First-principles data

GaIn<sub>4</sub>P<sub>2</sub>As<sub>3</sub> [Imm2, no. 44], +1% (001) biaxial strain by HISS => volume 26 Å³/atom
MnOsAl [P4/nmm, no. 129], +1% uniaxial strain parallel to [100] by PET-OMat-S (machine-learned potential) => volume 13 Å³/atom
Na<sub>2</sub>Ti<sub>2</sub>O<sub>5</sub> [C2/m, no. 12] by DFT (r2SCAN) => volume 13 Å³/atom
half-Heusler CuMgBi [F-43m] by DFT (r2SCAN) => volume 21 Å³/atom
Ge<sub>2</sub>NiF<sub>6</sub> [P-3, no. 147] by rVV10 => volume 14 Å³/atom
Si<sub>3</sub>C<sub>2</sub>Sn [Cm, no. 8] by DFT-LDA => volume 15 Å³/atom
Au<sub>2</sub>AgBi<sub>3</sub>In<sub>2</sub> [C222, no. 21] by SevenNet-l3i5 (machine-learned potential) (remark: doubtful: it relaxed to a cell whose proportions differ from the given one's by over 8%) => volume 26 Å³/atom
YRuP [P-62m, no. 189] by PET-OMat-S (machine-learned potential) => volume 17 Å³/atom
In<sub>4</sub>AlP<sub>3</sub>Sb<sub>2</sub> [Imm2, no. 44] by DFT (r2SCAN) => volume 28 Å³/atom
Mo<sub>3</sub>Se<sub>2</sub>Te<sub>4</sub> [P3m1, no. 156] by rVV10 => volume 25 Å³/atom
Sn<sub>3</sub>Pb<sub>3</sub>S<sub>2</sub>Se<sub>4</sub> [C2, no. 5], -1% (010) biaxial strain by DFT (PBEsol) => volume 26 Å³/atom
W<sub>3</sub>MoS<sub>3</sub>Se<sub>5</sub> [P3m1, no. 156], -2% (0001) biaxial strain by rVV10 => volume 20 Å³/atom
ZrCoAs [F-43m, no. 216], +1.2% (001) biaxial strain by DFT (r2SCAN) => volume 17 Å³/atom
AlN [P4<sub>2</sub>/mnm, no. 136], -2% (110) biaxial strain by MEAM (force field) (remark: doubtful: it relaxed to a cell whose proportions differ from the given one's by over 8%) => volume 11 Å³/atom; vs measured: unstrained AlN (P63mc): volume 10.43 Å³/atom (diffraction)
Tl3AsSe3 [R3m], at 1.5 GPa by PET-MAD-S 1.6 (machine-learned potential) => volume 28 Å³/atom; vs measured: Tl3AsSe3 (R3m) at ambient pressure: volume 28.50 Å³/atom (diffraction)
MgV<sub>2</sub>O<sub>6</sub> [C2/m, no. 12], -2.4% uniaxial strain parallel to [100] by DFT (PBEsol) (remark: doubtful: a label or description may not fit the structure that was computed) => volume 13 Å³/atom; vs measured: unstrained MgV2O6 (C2/m): volume 11.28 Å³/atom (diffraction)
KAgSe [P4/nmm, no. 129] by PET-MAD-S 1.6 (machine-learned potential) => volume 26 Å³/atom; vs measured: volume 25.84 Å³/atom (diffraction)
CuSiAsO [R3m, no. 160] by hybrid DFT (HSE06) => volume 16 Å³/atom
GeIBr [Pmn21] by rVV10 => volume 34 Å³/atom
PbSiGe<sub>6</sub> [I-4, no. 82], +1% (001) biaxial strain by DFT (r2SCAN) => volume 25 Å³/atom
LuB<sub>6</sub> [Pm-3m, no. 221] by DFT (PBEsol) => volume 10 Å³/atom
1T-PdSe2 [P-3m1], -2% uniaxial strain along [0001] by DFT-LDA => volume 19 Å³/atom; vs measured: unstrained PdSe2 (Pbca): volume 21.20 Å³/atom (diffraction)
CrFe4Cu [F-43m] by PET-OMat-S (machine-learned potential) => volume 12 Å³/atom
TiWCAs [P6<sub>3</sub>mc, no. 186] by HSE12+SOC => volume 13 Å³/atom
MgZn<sub>3</sub>O<sub>2</sub>S<sub>2</sub> [C2, no. 5] by DFT-LDA => volume 15 Å³/atom
CaYIr<sub>4</sub> [F-43m, no. 216] by PET-MAD-S 1.6 (machine-learned potential) => volume 18 Å³/atom
SnGeSeTe [P4mm, no. 99], at p = 1.5 GPa by DFT-LDA => volume 25 Å³/atom
Mg<sub>2</sub>SCl<sub>2</sub> [P-3m1, no. 164] by PET-OMAD-S+D3(BJ) (machine-learned potential) => volume 19 Å³/atom
Mo6PtAl [Pm-3] by DFT (PBEsol) => volume 15 Å³/atom
ScInS<sub>2</sub> [P6<sub>3</sub>/mmc, no. 194], -3% (0001) biaxial strain by DFT (PBEsol) => volume 20 Å³/atom
Ta<sub>2</sub>WSiC<sub>4</sub> [P3m1, no. 156], +0.8% (0001) biaxial strain by DFT-LDA => volume 13 Å³/atom
Ca<sub>2</sub>CdZn<sub>3</sub>Te<sub>6</sub> [P3m1, no. 156] by PBEsol+D3 => volume 32 Å³/atom